Simulation summary

1. Pb<sub>3</sub>C<sub>2</sub>Ge (space group P3m1): PET-OMAD-S (machine-learned potential) average volume per atom 22 Å^3/atom
2. SbGaP<sub>2</sub> (space group P3m1): DFT-PBE average volume per atom 27 Å^3/atom
3. h-BTO: rigid-ion Morse (force field) average volume per atom 13 Å^3/atom [measured: volume 13.21 Å³/atom (296 K, diffraction)]
4. Ga3Al3P5As (space group Pmm2): MACE-MPA-0 (machine-learned potential) average volume per atom 21 Å^3/atom